compound, symmetry, system, measured, functional, remark, net magnetic moment μ [Bohr magnetons per atom]
Co1 Hf1 Si1, "F-43m, No. 216", -, -, PBEsol, -, 0.26
Cl1 Fe2 N1, "P3m1, No. 156", on the lattice of Co2NCl, -, PBEsol, -, 0.92
O3-NaCrO2, "R-3m, No. 166", -, -, r2SCAN, not the ground state, 0.75
VPt3S8, P2/m, -, -, PBE, -, 0.10
Cd1 Cl4 Mn1, -, "free-standing 2D crystal, +2% uniaxial strain in its plane, at right angles to a shortest lattice vector", -, r2SCAN, -, 0.83
Co1 Fe2 Rh1, "Cmcm, No. 63", "+3% biaxial strain in the (001) plane, other dimensions held", -, PBE, -, 2.18
Ge1 Sn3 V4, "P2/m, No. 10", -, -, MS2, doubtful, 0.17
Co1 Rh1, "P-3m1, No. 164", +1% uniaxial strain along [11-20], -, PW91, -, 0.00
Ni, Fm-3m, -1.5% biaxial strain in the (001) plane, unstrained Ni (Fm-3m): saturation moment per atom = 0.604 μB (extrapolated to 0 K), PBEsol, -, 0.66
Cu1 S4 V2, "Fd-3m, No. 227", -1% biaxial strain in the (110) plane, -, PBEsol, -, 0.37
Ga1 Te4 V1, "P2/m, No. 10", -1.5% uniaxial strain along [001], -, PBE, -, 0.00
Ba1 Co1 Ge2 O6, "C2/c, No. 15", -, -, PBE+U, -, 0.00
Fe1 La2 Mn1 Si2, "P-4m2, No. 115", -, -, LDA, -, 0.26
Cd3 Mn1 Te4, "Pmm2, No. 25", +4.5% biaxial strain in the (001) plane, -, r2SCAN+rVV10, -, 0.00
Cs2 F12 Mn3 Pb1, "R-3m, No. 166", -, -, r2SCAN, -, 0.72
Co2 Mg1 O3, "P3m1, No. 156", -, -, r2SCANh, not the ground state, 1.00
Ag2 Al1 Co1, "P3m1, No. 156", -, -, LDA, doubtful, 0.28
rock-salt GdBi, -, +0.8% biaxial strain in the (111) plane, -, LDA, -, 3.52
gamma′-Fe4N, "Pm-3m, No. 221", spins alternating (111) planes, "Fe4N (Pm-3m): saturation moment per atom = 1.8 μB (approximate, magnetometer)", rSCAN, -, 0.00
Al6 Co1 Cu2 Mn3, "P4/mmm, No. 123", at 10 GPa, -, PBEsol, -, 0.45
NiFe, Pm-3m, -, "Fe0.5Ni0.5 (alloy, Fm-3m): saturation moment per atom = 1.69 μB (experimental value quoted from Swartzendruber et al.)", r2SCAN+rVV10, -, 1.87
BaSrRuHfO6, F-43m, -, -, r2SCAN, -, 0.20
cubic perovskite BaRuO3, -, -, saturation moment per atom = 0.16 μB (3C cubic perovskite), r2SCAN, doubtful, 0.45
NiO, -, "sheet, +2.4% uniaxial strain in its plane, at right angles to a shortest lattice vector, other dimensions held", -, WC, -, 0.55
Co6 Ni1 Pt1, "P-6m2, No. 187", -, -, PBEsol, -, 1.36
ScCo4Si, P-6m2, -2.4% biaxial strain in the (0001) plane, -, PBEsol, -, 0.63
Ir2 Nb1 O8 V1, "Pm, No. 6", -, -, r2SCAN, -, 0.11
Co1 Cu2 Ni1, "Pmm2, No. 25", -1% uniaxial strain along [100], -, PBE, -, 0.51
Fe1 La2 O6 Sc1, "P-6m2, No. 187", on the lattice of La2ScAlO6, -, PBE, -, 0.43
CoPtCu, I4mm, -, -, PBEsol, -, 0.73
Ni1 O8 P2 Sn1, "C2/m, No. 12", -, -, LDA, -, 0.17
Bi1 Ni1 O3, "R3c, No. 161", -, -, PBE, doubtful, 0.17